DFT results

HSE06 run on SnPb4S2Se3 (space group Cm) finished: ΔE_f = -0.54 eV atom⁻¹
AM05 run on LuHOSe (space group P21/m), (010) surface, 3.9 Å film finished: electron affinity χ = 1.87 eV
r²SCAN run on LaPd9In2 intermetallic (space group P4/mmm), neutral La-on-In antisite defect, 24-atom cell, chemical potentials of the pure elements finished: formation energy E_f = -1.55 eV
MS0 run on NaH4O2I (space group P-1), substitutional Se on the I site, substituted fraction x = 1/6 (remark: doubtful: it includes the strain energy of another functional's geometry) finished: energy of substitution = 2.18 eV
GGA-PBEsol run on RhCoZnAl intermetallic (space group F-43m) finished: ΔE_f = -0.52 eV atom⁻¹
GGA-PBEsol run on Pd2Au5Zn intermetallic (space group Pbam), substitutional Ni on the Au site (site 3 of 3), substituted fraction x = 1/20 finished: electronic density of states near the Fermi level (within about 0.4 eV) = 0.390 states/eV per atom
GGA-PBEsol run on BaAl2Sn2 (space group P4/nmm) (remark: doubtful) finished: electronic density of states near the Fermi level (within about 0.2 eV) = 0.388 states/eV per atom
HSE06 run on thallium copper zirconium selenide TlCuZrSe3 (space group Cmcm) finished: lattice constant a = 3.875 angstrom, length of lattice vector b = 14.78 angstrom, unit-cell parameter c = 10.17 angstrom, ρ_calc = 6.798 g/cm³, mean nearest-neighbour (NN) spacing = 2.625 angstrom, shortest interatomic distance = 2.419 angstrom; vs expt.: a = 3.847, b = 14.381, c = 10.15 Å (single crystal, single-crystal X-ray diffraction, on the paper's own axes)
HSE06 run on potassium manganese oxide KMnO4 (space group Pnma), (001) face, 7.4 Å thick finished: computed smallest valence-to-conduction band gap at the same k-point = 3.630 eV
HISS run on Cu3La4S4O4 (space group Fmm2), neutral native La interstitial, supercell size: 30 atoms finished: electronic density of states near the Fermi level (within about 0.4 eV) = 0.092 states/eV per atom
vdW-DF3-opt1 run on TaSi2C3 (110) (space group Cmc21), 14.7 Å thick finished: E_vac − E_F = 3.72 eV
GGA-PBEsol run on La8CuSn2 (space group P-1), In substituting for Sn, 1 in 6 finished: electronic density of states near the Fermi level (within about 0.4 eV) = 1.171 states/eV per atom
r²SCAN run on CaMg5ZnCu intermetallic (space group Imm2) finished: electronic density of states near the Fermi level (within about 0.4 eV) = 0.444 states/eV per atom
PET-OMat-S (machine-learned potential) run on ordered Zr0.5Ti0.5As (space group R3m) finished: ΔE_f = -0.97 eV atom⁻¹
SCAN+rVV10 run on rhodium zinc antimonide Rh3Zn2Sb (space group P-3m1), (11-20) face, 4.3 Å thick finished: electronic density of states near the Fermi level (within about 0.2 eV) = 0.691 states/eV per atom
HSE06 run on NiAu2 intermetallic, slab cut parallel to the (001) plane, ≈13 Å thick, Au → Ag substitution at the outermost Au sites (remark: doubtful) finished: E_vac − E_F = 4.03 eV